Simulation summary

With GGA-PBEsol, we obtain for Hg₄Zn₂S₃Se₃ (P3m1, trigonal) (-2.25% biaxial strain in the (0001) plane, other dimensions held) an energy difference ΔE with respect to the unstrained lattice of 10.16 meV per atom and an avg. in-plane stress (+ = tension) of -3.042 GPa. With DFT-LDA, we obtain for NaTlCu2Te2 (P-3m1) a calculated energy band gap of 0.39 eV. Calculations on BaSn₂Te₃ (P3̄m1, trigonal) with r²SCAN yield a ρ of 5.778 g cm⁻³, an avg. NN distance rNN of 3.275 angstrom, a lattice constant a of 4.665 angstrom, a unit-cell parameter c of 11.55 angstrom and a mean distance between the barium site and the 6 closest atoms of 3.468 angstrom. Calculations on K2Cd2OSe2 (C2/m) (+3% biaxial strain in the (010) plane, other dimensions held) with GGA-PBEsol yield an energy difference ΔE with respect to the unstrained lattice of 7.845 meV per atom and an avg. in-plane stress (+ = tension) of 1.581 GPa. Calculations on CdZnS2 (R3m) with HSE yield a calculated energy band gap of 2.39 eV. With DFT-LDA, we obtain for MgZnO₂ (P3̄m1, trigonal) (at 5 GPa) a calculated minimum direct band gap of 2.103 eV. As measured, MgZnO2 (alloy, P63mc) has a band gap of 4.5 eV (film). Calculations on TaRhCo (P6₃/mmc, hexagonal) (-1.5% biaxial strain in the (0001) plane) with r²SCAN yield a lattice strain Δd/d0 of the (0001) planes of 1.041 %. Calculations on Rh₂NiAl (P4/mmm, tetragonal) with HSEsol (remark: without LO-TO splitting) yield an ω_max(Γ) of 334 cm⁻¹. With GGA-PBEsol, we obtain for Zr₃CdC (Pm3̄m, cubic) a mean density of states in a window of roughly ±0.2 eV centred on EF of 0.530 states/eV per atom, a direction-averaged Drude plasma frequency of 3.688 eV and a direction-averaged ρλ of 15.95 10⁻¹⁶ Ω m². With GGA-PBEsol, we obtain for TaMo₂Ga (P4/mmm, tetragonal) a bulk modulus K of 223 GPa. With DFT-LDA, we obtain for In₄NSbAs₂ (Pm, monoclinic) (remark: doubtful: it includes the strain energy of another functional's geometry) an alloy formation enthalpy from the Pmm2 parent compounds In₄NAs₃ and In₄NSb₃ of 18.12 meV per atom. Calculations on MgCd₂ZnSe₄ (P3m1, trigonal) with GGA-PBEsol (remark: doubtful) yield an εs of 9.9. Calculations on Ga₅PAsSb₃ (R3m, rhombohedral) (-0.8% biaxial strain in the (10-10) plane) with PET-OMAD-S (machine-learned potential) yield a lowest ω_opt(Γ) (< 0 if imaginary) of 32.90 cm⁻¹. With PET-OMat-S (machine-learned potential), we obtain for La2RuPd (Amm2) a lowest ω_opt(Γ) (< 0 if imaginary) of 73.89 cm⁻¹. Calculations on Cd2Si (Fm-3m) with DFT-LDA yield a bulk modulus K of 69 GPa. Calculations on LaInO (P4/nmm) with rMS-RPBEl yield an E_form of -2.06 eV atom⁻¹. Calculations on B2 YIn with HSE yield a calculated energy band gap of 0.00 eV. With GGA-PBEsol, we obtain for TaCoGe (P4/nmm, tetragonal) (+1.5% uniaxial strain along [001], other dimensions held) a mean density of states in a window of roughly ±0.2 eV centred on EF of 0.444 states/eV per atom, an energy difference ΔE with respect to the unstrained lattice of 3.858 meV per atom and a σ (uniaxial, tension positive) of 5.921 GPa. Calculations on Ca₄AlAs (P4/mmm, tetragonal) with PET-OMat-S (machine-learned potential) yield an elastic stiffness c44 of 13.16 GPa, a Poisson's ratio (Voigt–Reuss–Hill average) of 0.264, a polycrystalline longitudinal elastic wave velocity vl of 4.767 km/s, a shear sound speed (polycrystalline) of 2.700 km/s and a Debye temperature from elastic constants of 280.3 K. Calculations on Al₄AsP₃ (Amm2, orthorhombic) with r²SCAN0 yield a calculated minimum direct band gap of 3.024 eV. Calculations on SeOF₂ (selenium oxydifluoride) (Pca2₁, orthorhombic) with DD-RSH-CAM yield a calculated energy band gap of 8.16 eV. With WC, we obtain for PdHgS2 (P3m1) (remark: doubtful: it includes the strain energy of another functional's geometry) an E_form of -0.17 eV atom⁻¹. With r²SCAN, we obtain for Na₂MoF₅ (P4/mmm, tetragonal) (remark: not the ground state; without LO-TO splitting) an ω_max(Γ) of 649 cm⁻¹. Calculations on TiCd₂Sn (P4/mmm, tetragonal) with r²SCAN-L yield a mean density of states in a window of roughly ±0.2 eV centred on EF of 0.484 states/eV per atom and an average Fermi velocity of 4.527 10⁵ m/s. Calculations on SnSTe (P3̄m1, trigonal) with r²SCAN+rVV10 yield a ρ of 5.586 g cm⁻³, an avg. NN distance rNN of 2.769 angstrom, a lattice constant a of 3.877 angstrom, a unit-cell parameter c of 12.71 angstrom and a mean distance between the tin site and the 6 closest atoms of 2.769 angstrom. Calculations on Mg₄SnSiO₈ (F4̄3m, cubic) with rigid-ion Morse (force field) yield a bulk modulus K of 149 GPa. With r²SCAN, we obtain for AgB (I4/mmm, tetragonal) (remark: without LO-TO splitting) an ω_max(Γ) of 994 cm⁻¹. Calculations on ScInZr₂O₄ (Cmmm, orthorhombic) with GGA-PBEsol yield a mean density of states in a window of roughly ±0.2 eV centred on EF of 0.415 states/eV per atom. Calculations on MgCdPt₂O₆ (R3, rhombohedral) with vdW-DF3-opt1 yield a V/N of 11.2 Å³/atom. Calculations on Au₃VSe₄ (P4̄3m, cubic) with HSE (remark: without LO-TO splitting) yield an ω_max(Γ) of 298 cm⁻¹. With GGA-PBEsol, we obtain for MoN₂ (molybdenum dinitride) (P6̄m2, hexagonal) (-1% biaxial strain in the (0001) plane) (remark: without LO-TO splitting) an ω_max(Γ) of 1106 cm⁻¹. Calculations on Rb₄RuO₄ (C2/m, monoclinic) with TPSSh yield a net spin moment of 0.22 Bohr magnetons per atom.